Compound	Symmetry	Case	experiment	Theory	V/N [Å3/atom]
C₄H₆I₂N₂Zn	#63	under 4 GPa	C4H6I2N2Zn (Cmcm) at ambient pressure: volume = 17.37 Å³/atom (220 K, diffraction)	r²SCAN+D3(BJ)	13.5
S	P21/c	at 1.5 GPa	S (Fddd) at ambient pressure: volume = 25.78 Å³/atom (diffraction)	rev-vdW-DF2	22.6
orthorhombic LaInO₃	-	-	volume = 13.97 Å³/atom (295 K, diffraction)	r²SCAN	14.1
PuCo₂	#227	-	volume = 14.55 Å³/atom (diffraction)	PET-OMat-S (machine-learned potential)	13.6
Sn₇S₂Se₂Te₃	#166	(0001) in-plane biaxial strain of -2.4%	-	r²SCAN	27.8
GeBi2Se2Te2	R-3m	at 2 GPa	-	PBEsol	26.4
Li2PbSnS2Se2	P-421m	-	-	r²SCAN	25.2
TmIn₃	#221	-	volume = 23.53 Å³/atom (diffraction)	PBEsol+U	24.1
SnSi3	Pmmn	-	-	PBEsol	23.2
CuSnO₂	#12	-	-	rVV10	17.6
B5Al2As3Sb4	R3m	-	-	PET-OMAD-S (machine-learned potential)	18.4
La3Ni2O6	I4/mmm	at 2 GPa	La3Ni2O6 (I4/mmm) at ambient pressure: volume = 13.83 Å³/atom (298 K, diffraction)	BEEF-vdW	14.0